PET-MAD-S 1.6 (machine-learned potential) run on TiSiC2 in P63mc, gallium substituting for silicon (GaSi), 1 of 8 replaced finished: ΔE_sub = 1.67 eV
HSE06 hybrid DFT run on IrFe2(110) in C2/m, thickness t = 10.5 Å finished: electron work function = 4.21 eV
MACE-MPA-0 (machine-learned potential) run on Ti8Ta4CoNi3 in I4/mmm finished: ΔE_f = -0.18 eV/atom
r2SCAN meta-GGA run on Mo8Ta3(110) in C2/m, thickness t = 8.3 Å finished: γ_surf = 3.34 J m⁻²
HSE06 hybrid DFT run on Pd3Ca2(100) in P4/mbm, thickness t = 7.0 Å finished: electron work function = 2.99 eV
M05 run on CdBiS2Cl in C2/m finished: calculated largest energy gap near the Fermi level = 3.814 eV, calculated E_gap (HOMO-LUMO) = 3.814 eV
GGA-PBEsol run on HgF2 in Fm-3m, (110) surface, 21.5 Å film finished: E_vac − E_CBM = 6.48 eV
r²SCAN+rVV10 run on Mo4Nb in I4/m finished: density of states within about 0.4 eV of the Fermi energy = 0.505 states/eV per atom
HSE06 hybrid DFT run on Bi2In2Cu in C2/c, neutral indium self-interstitial (In(i)), 30-atom supercell, elemental reference states (remark: doubtful: it includes the strain energy of another functional's geometry) finished: defect formation energy = 1.12 eV
GGA-PBEsol run on AlTi2C MAX phase in P63/mmc, fluorine substituting for carbon (FC), 1 of 8 replaced finished: ΔE_sub = -1.15 eV
PET-MAD-S 1.6 (machine-learned potential) run on WTaC in P-3m1, neutral carbon vacancy (VC) (next to 6 W), 48-atom supercell, elemental reference states finished: defect formation energy = 0.81 eV
MACE-MPA-0 (machine-learned potential) run on VTi2ZrN4 in F222, neutral titanium vacancy (Vac(Ti)) (site 1 of 2), 32-atom supercell, elemental reference states finished: defect formation energy = 3.51 eV
r²SCAN+D3(BJ)-ATM run on ZrHf2ScN4 in P2/m, carbon substituting for nitrogen (CN) (next to 3 Hf, 1 Sc and 2 Zr), 1 of 16 replaced finished: density of states within about 0.4 eV of the Fermi energy = 0.268 states/eV per atom
MACE-MPA-0 (machine-learned potential) run on Pt2MgSi2 in C2/m (remark: without LO-TO splitting) finished: ω_max(Γ) = 391 cm-1
r2SCAN meta-GGA run on Sc3NiAu2 in P4/mmm, Pt substituting for Ni, 1 in 4 finished: density of states within about 0.4 eV of the Fermi energy = 0.694 states/eV per atom
r2SCAN meta-GGA run on Bi4Ba3Li4 in C2/m finished: a-axis lattice constant = 9.373 Å, lattice constant b = 16.82 Å, unit-cell edge length c = 5.109 Å
r2SCAN meta-GGA run on PuOBr(100) in P4/nmm, thickness t = 10.1 Å finished: net magnetization = 1.67 μ_B/atom
GGA-PBEsol run on MoWNb in C2/m finished: density of states within about 0.2 eV of the Fermi energy = 0.486 states/eV per atom
GGA-PBEsol run on AgCo3CuAl3 in P4mm finished: V/N = 12.8 A^3/atom
PET-OMat-S (machine-learned potential) run on Ti5Sb3 in I4/mcm finished: V/N = 18.8 A^3/atom [measured: Ti5Sb3 (Pnma): volume = 19.00 Å³/atom (diffraction)]
r²SCAN+D3(BJ) run on ZnTa2Br2Cl4 in C2/m finished: ΔE_f = -1.10 eV/atom
r2SCAN meta-GGA run on RuCa2H6 in Fm-3m finished: V/N = 10.3 A^3/atom
DFT-LDA run on PdNi2Zn3, (110) film, about 8 Å thick, with Mn for the outermost Ni finished: net magnetization = 0.58 μ_B/atom
r2SCAN meta-GGA run on Ti2PdCu2 in P4/nmm, neutral Ti-on-Pd antisite, 40-atom cell finished: average outward displacement of the defect's nearest neighbors = 0.013 Å, maximum change in position of a host atom = 0.089 Å
r²SCAN+SOC run on ZrPS in P4/nmm, (100) surface, 8.9 Å film finished: density of states within about 0.2 eV of the Fermi energy = 0.511 states/eV per atom
rVV10 run on In4Ga4SSe7 in Cm, neutral S-on-In antisite (site 3 of 4), 48-atom cell (remark: doubtful: it relaxed to a cell whose proportions differ from the given one's by over 8%) finished: total magnetic moment per cell = 0.865 μB, maximum site-projected spin moment = 0.231 μB
r2SCAN meta-GGA run on CrWN2 in Cm, In substituting for Cr, 1 in 8 finished: density of states within about 0.4 eV of the Fermi energy = 0.326 states/eV per atom, spin polarization around the Fermi energy = 2.65 %, total magnetic moment per cell = 3.541 μB, maximum site-projected spin moment = 3.127 μB
HSE06 hybrid DFT run on CdI2-type ZrTe2, tin substituting for zirconium (SnZr), 1 of 9 replaced finished: density of states within about 0.4 eV of the Fermi energy = 0.205 states/eV per atom
r²SCAN+SOC run on PtPdSb2(10-10) in P-3m1, thickness t = 10.7 Å finished: electron work function = 4.66 eV
HSE06 hybrid DFT run on SnCu2Sr(11-20) in R-3m, thickness t = 4.4 Å (remark: doubtful: this k-mesh is coarse for a metal) finished: valence band maximum below the vacuum level = 3.63 eV
r²SCAN+rVV10+SOC run on Mg3Pt4Zn in C2/m, Ca substituting for Mg (next to 8 Pt and 4 Zn), 1 in 12 (remark: doubtful: it includes the strain energy of another functional's geometry) finished: ΔE_sub = 0.71 eV
r²SCAN+SOC run on Al4RhYGe2 in R-3m, neutral aluminum-on-germanium antisite defect (AlGe), 32-atom supercell finished: density of states within about 0.4 eV of the Fermi energy = 0.271 states/eV per atom